Q: What does GGA-PBEsol give for Fe4RhCo3 in P4/mmm, No. 123 (-2.4% (001) biaxial strain)?
A: The volume per atom is 11.4 A^3/atom.

Task: estimate the GGA-PBEsol result for ordered W0.5Mo0.5N in P3m1, No. 156.
Answer: volume per atom 11.6 A^3/atom

Task: estimate the HSE result for K2OsH5Br in I4mm, No. 107 (remark: not the ground state).
Answer: calculated bandgap 1.73 eV

Task: estimate the MEAM (force field) result for PtCu5 in C2/m, No. 12 (+1% [001] uniaxial strain).
Answer: volume per atom 12.5 A^3/atom

Task: estimate the GGA-PBEsol result for rock-salt ScP in Fm-3m.
Answer: E_form -1.56 eV per atom
In the lab, it shows a formation enthalpy of -343 kJ/mol (298 K, Knudsen effusion at 1767-2209 K).

Q: What does GGA-PBE give for ordered W0.5Mo0.5Zn6 in R-3m, No. 166 (-3% (0001) biaxial strain) (remark: doubtful)?
A: The density of states within about 0.4 eV of the Fermi energy is 0.364 states/eV per atom and the electron spin polarization in an energy window around EF is -11.29 %.

Task: estimate the revPBE result for ordered In0.5Sc0.5N in P3m1, No. 156 (remark: doubtful).
Answer: mh* (harmonic average over directions) 0.547 m_e

Q: What does GGA-PBEsol give for HfNbTi2Si4 in Pmmm, No. 47 (ε_biax = +1.5% in the (100) plane, all other strains zero)?
A: The density of states within about 0.2 eV of the Fermi energy is 0.576 states/eV per atom, the strain energy Es is 5.983 meV atom⁻¹ and the average in-plane stress (tensile positive) is 4.434 GPa.

Q: What does GGA-PBE give for Cr2MoO9 in P4/mmm?
A: The D_calc is 3.775 g/cm³, the average nearest-neighbor distance is 1.830 Å, the lattice parameter a is 3.706 Å, the c lattice constant is 11.02 Å and the Cr-site bond length averaged over the 6 nearest neighbours is 1.834 Å.

Task: estimate the PBE+D3(BJ) result for TiSnS4 in P-3m1, No. 164 (fixed HfSnS4 cell).
Answer: average nearest-neighbor distance 2.528 Å and Ti-site bond length averaged over the 6 nearest neighbours 2.478 Å

Task: estimate the DFT-LDA result for Pb3HfF10 in Pmmm, No. 47 (remark: doubtful: it includes the strain energy of another functional's geometry).
Answer: E_form -2.94 eV per atom

Q: What does PET-OMat-S (machine-learned potential) give for FeCo2Te4 in C2/m, No. 12?
A: The volume per atom is 19.8 A^3/atom.

Q: What does PET-OMAD-S (machine-learned potential) give for Ge11C in Cm, No. 8?
A: The volume per atom is 20.7 A^3/atom.

Task: estimate the GGA-PBEsol result for Fe3PtCo2 in P4/mmm, No. 123 (remark: doubtful: it includes the strain energy of another functional's geometry).
Answer: E_form -0.05 eV per atom

Q: What does GGA-PBEsol give for MnVP2 in Pmn2_1, No. 31 (-1% [100] uniaxial strain)?
A: The volume per atom is 12.0 A^3/atom.

Q: What does PBE+D3(BJ) give for BiSbSe4 in P-6m2, No. 187?
A: The E_form is -0.03 eV per atom.

Q: What does CHGNet 0.3.0 (machine-learned potential) give for ordered Hf0.5Ti0.5O2 in Pmmm, No. 47 (-1.2% [100] uniaxial strain)?
A: The strain energy Es is 1.698 meV atom⁻¹ and the tension-positive uniaxial stress is -3.878 GPa.

Q: What does revTPSS give for MoAl in Cmmm, No. 65?
A: The density of states within about 0.2 eV of the Fermi energy is 0.544 states/eV per atom and the ⟨vF⟩ is 6.238 10⁵ m/s.

Q: What does GGA-PBE give for SnGe2Se3 in P-3m1, No. 164 (+1% (0001) biaxial strain)?
A: The strain energy Es is 1.296 meV atom⁻¹ and the average in-plane stress (tensile positive) is 0.906 GPa.

Task: estimate the PBE+D3(BJ) result for ordered WS1.75Se0.25 in Pm, No. 6 (-0.8% (001) biaxial strain).
Answer: strain energy Es 2.219 meV atom⁻¹ and average in-plane stress (tensile positive) -2.414 GPa

Q: What does GGA-PBE give for β-quartz silicon dioxide (-2% (11-20) biaxial strain)?
A: The strain energy Es is 7.334 meV atom⁻¹ and the average in-plane stress (tensile positive) is -3.992 GPa.

Q: What does PET-OMat-S (machine-learned potential) give for cubic cesium lead tribromide in Pm-3m, No. 221 (+2.25% shear deformation between [001] and [110])?
A: The strain energy Es is 0.280 meV atom⁻¹ and the τ is 0.089 GPa.

Q: What does PBE+D3(BJ) give for B4N3P in P-6m2, No. 187?
A: The conduction-band effective mass is 0.07 m_e.

Task: estimate the GGA-PBEsol result for Zr2TaCo3 in Cm, No. 8.
Answer: net magnetic moment μ 0.16 Bohr magnetons per atom